Calculated properties

Crystal, Space group, System, expt., Method, Remark, Result
GeNi3PdSi3, Pm, -, -, MACE-MPA-0 (machine-learned potential), -, volume per atom 13.2 Å³ per atom
AlO4Ta, Cmc2_1, lattice fixed to that of ScTaO4, -, r²SCANh, -, theoretical smallest direct gap 4.855 eV
Se2W, -, freestanding sheet, -, PBE0@PBE, -, ionization potential 5.64 eV
Ba2TiSnO6, Amm2, +2.4% uniaxial strain along [001], -, DFT-PBEsol, -, volume per atom 13.8 Å³ per atom
PtO2, -, "sheet, -0.8% biaxial strain in its plane", -, DFT-PBEsol, -, ΔE vs. the undeformed cell 2.390 meV/atom; mean normal membrane stress (tension positive) -1.489 N/m
ReSe4V, -, freestanding sheet, -, DFT-r2SCAN, -, theoretical smallest direct gap 1.163 eV
ordered Hf0.75Zr0.25O2, P-42m, "ε = -3% along [001], all other strain components zero", -, DFT-PBEsol, -, lowest zone-centre optic mode frequency (negative when imaginary) 58.40 cm-1; average electronic part of the relative permittivity 5.353; isotropically averaged refractive index n(λ → ∞) 2.314; optical anisotropy Δn (ne − no) -0.115
ordered Ga0.75Al0.25P0.875As0.125, P3m1, +0.75% biaxial strain parallel to (0001), -, WC, -, theoretical smallest direct gap 1.152 eV
wurtzite MgO, P63mc, +1.5% biaxial strain in the (11-20) plane, -, SCAN, -, "ΔE vs. the undeformed cell 2.566 meV/atom; average in-plane normal stress (+ tensile, − compressive) 2.654 GPa"
3R-S2Ta, -, P = 0.5 GPa, "S2Ta (2H, P63/mmc) at ambient pressure: highest zone-centre phonon = 400 cm⁻¹ (Raman spectroscopy)", rev-vdW-DF2, without LO-TO splitting, maximum zone-center phonon frequency (no LO-TO splitting) 395 cm-1
HfO2PbS, P4/mmm, P = 15 GPa, -, PET-OMAD-S (machine-learned potential), -, volume per atom 15.4 Å³ per atom
MoO8V2, -, "freestanding sheet, +1% uniaxial strain along the shortest lattice vector", -, rSCAN, doubtful, ionization potential 8.80 eV
MnO2Zn, P1, -, -, DFT-PBE, -, volume per atom 12.7 Å³ per atom
Si4Ti2VZr, Pmmm, P = 12 GPa, -, r²SCAN+D3(BJ)-ATM, -, density of states within about 0.2 eV of the Fermi energy 0.515 states/eV per atom
BaMnO4Sr, Pna2_1, -, -, DFT-r2SCAN, -, largest atomic spin magnetic moment 2.650 μB
BN, -, freestanding sheet, -, DFT-PBE, -, theoretical band gap 4.68 eV
Co9Mo, P-6m2, lattice fixed to that of MoRh9, -, DFT-PBEsol, -, mean nearest-neighbour distance 2.624 Å; average Co-site bond length (12 nearest neighbors) 2.677 Å
Janus SSeSn, -, -, -, PET-OMat-S+D3(BJ) (machine-learned potential), -, compression modulus 35 GPa
Al4LaTi, P6/mmm, under uniaxial strain of +4.5% in the [11-20] direction, -, PW91, -, density of states within about 0.2 eV of the Fermi energy 0.678 states/eV per atom
MoN2Zr, P-6m2, -0.75% biaxial strain parallel to (0001), -, r²SCAN+rVV10, -, density of states within about 0.2 eV of the Fermi energy 0.217 states/eV per atom
Ba2O9SrTi3, Pm, -1.2% biaxial strain parallel to (001), -, DFT (LDA), -, theoretical band gap 1.74 eV
CoSiV, F-43m, -, -, PET-OMat-S (machine-learned potential), -, lowest zone-centre optic mode frequency (negative when imaginary) 295.8 cm-1
TaTe4W, -, freestanding sheet, -, DFT-PBE, -, density of states within about 0.2 eV of the Fermi energy 0.666 states/eV per atom
ordered GaP0.25As0.75, Pc, +3% biaxial strain parallel to (010), -, DFT-PBEsol, -, longest As bond length in the first coordination shell 2.516 Å; strain perpendicular to the (010) plane -1.408 %
ordered NbMoSe2.5S0.5, Pm, "ε_biax = +2.4% in the (001) plane, all other strains zero", -, DFT-PBE, -, mean nearest-neighbour distance 2.542 Å; shortest bond length from Se to its first coordination sphere 2.460 Å; longest Se bond length in the first coordination shell 3.163 Å
ZrCoBi, F-43m, "+1.5% uniaxial strain along [110], other dimensions held", -, DFT (LDA), -, "ΔE vs. the undeformed cell 3.188 meV/atom; uniaxial stress (+ tensile, − compressive) 3.455 GPa"
Ba2PbZr3O9, P4/mmm, -, -, DFT-PBE, doubtful, volume per atom 14.9 Å³ per atom
NiRh5, P-6m2, -, -, DFT-PBEsol, -, density of states within about 0.2 eV of the Fermi energy 1.770 states/eV per atom
half-Heusler NiSiTi, -, -, -, DFT-PBEsol, -, conduction-band effective mass 0.85 mₑ
Al2O6SrZr, Imm2, -0.8% biaxial strain parallel to (001), -, RPBE, doubtful, harmonic average of the effective mass of holes over crystal directions 1.311 mₑ
O9TeW2, Imma, "Imma-ordered, unlike-pair fraction 44%", -, DFT-PBE, -, volume per atom 15.1 Å³ per atom
SnGeSi2O8, Imm2, +1% biaxial strain in the (010) plane, -, DFT-PBEsol, -, longest O bond length in the first coordination shell 2.027 Å; strain perpendicular to the (010) plane -0.322 %